r2SCAN meta-GGA gives Ta3VMn2 (P4/mmm, No. 123) an atomic volume of 15 Å³/atom.
r2SCAN meta-GGA gives Sc2Ni3PtGa2 (P3m1) an atomic volume of 15 Å³/atom.
r2SCAN meta-GGA predicts that Ti5WC6 (C2/m, No. 12) has an atomic volume of 10 Å³/atom.
r2SCAN meta-GGA predicts that MoCrP (P-62m, No. 189) has an atomic volume of 13 Å³/atom.
r2SCAN meta-GGA gives Y3AgAl (Cmcm, No. 63) an atomic volume of 26 Å³/atom.
r²SCAN+U predicts that Mn13Al4Sb2Si2O28 (C2/m) has an atomic volume of 12 Å³/atom. Measurements on it find a volume of 11.74 Å³/atom (diffraction).
r2SCAN meta-GGA predicts that MoCrGa (I4mm) has an atomic volume of 14 Å³/atom.
r2SCAN meta-GGA predicts that BaYb2Si3O10 (P21/m) has an atomic volume of 13 Å³/atom. Experiment gives BaYb2Si3O10 (P21/m) a volume of 13.26 Å³/atom (diffraction).
r2SCAN meta-GGA predicts that Ca2Ni7P4 (Pmn2_1, No. 31) has an atomic volume of 13 Å³/atom. In the lab, Ca2Ni7P4 (Pmn21) shows a volume of 13.61 Å³/atom (diffraction).
r2SCAN meta-GGA gives GdZnSn2 (P4/nmm, No. 129) an atomic volume of 24 Å³/atom.
r2SCAN meta-GGA predicts that Tl3AuO6 (P-1, No. 2) has an atomic volume of 14 Å³/atom.
r2SCAN meta-GGA predicts that La2Pd4AgSi3 (P-4m2, No. 115) has an atomic volume of 19 Å³/atom.
r2SCAN meta-GGA predicts that Ba2Cu2AlF12 (P-1, No. 2) has an atomic volume of 13 Å³/atom.
r²SCAN+rVV10 gives Sn3Bi (Fm-3m, No. 225) an atomic volume of 28 Å³/atom.
r²SCAN+rVV10 predicts that AlSCl (C2/m) has an atomic volume of 24 Å³/atom.
r²SCAN+U gives MnVO(PO4) (P-1, No. 2) an atomic volume of 12 Å³/atom.
r²SCAN+U gives MgFeCrO4 (P4122) an atomic volume of 11 Å³/atom.
r²SCAN+rVV10 predicts that La5RuTe2 (Pbam) has an atomic volume of 31 Å³/atom.
r²SCAN+rVV10 gives C6H9N3S3 (P6_3/m, No. 176) an atomic volume of 10 Å³/atom. As measured, it has a volume of 11.34 Å³/atom (293 K, diffraction).
r2SCAN meta-GGA gives Mg16IrAl12 (Cm, No. 8) an atomic volume of 19 Å³/atom.
r²SCAN+rVV10 gives C4H6N11NaO2 (C2/c, No. 15) an atomic volume of 10 Å³/atom. When it is measured, the volume is 10.73 Å³/atom (296 K, diffraction).
r2SCAN meta-GGA gives KMg(NH)(NH2) (Pnma, No. 62) an atomic volume of 12 Å³/atom. As measured, it has a volume of 12.10 Å³/atom (298 K, diffraction).
r2SCAN meta-GGA predicts that MgAg7Ga2Sn2 (Cmmm) has an atomic volume of 19 Å³/atom.
r2SCAN meta-GGA gives YCo2SiP (I4mm, No. 107) an atomic volume of 14 Å³/atom.
r2SCAN meta-GGA gives Na5Al(PO4)2F2 (P-3) an atomic volume of 12 Å³/atom.
r²SCAN+rVV10 predicts that Ba7Br2Cl12 (P-6, No. 174) has an atomic volume of 30 Å³/atom.
r²SCAN+rVV10 predicts that RaPb2P2 (R-3m, No. 166) has an atomic volume of 31 Å³/atom.
r2SCAN meta-GGA gives Fe2Rh9Cu (P4/mmm) an atomic volume of 13 Å³/atom.
r²SCAN+rVV10 predicts that Cs4RbCuO2Se (P4/mmm, No. 123) has an atomic volume of 34 Å³/atom.
r²SCAN+rVV10 predicts that Ca6Sb3As (P21/c) has an atomic volume of 33 Å³/atom.
r²SCAN+rVV10 predicts that K2RhCl6 (Fm-3m, No. 225) has an atomic volume of 24 Å³/atom.
r2SCAN meta-GGA predicts that RbTl2PuF6 (P2_1/c, No. 14) has an atomic volume of 22 Å³/atom.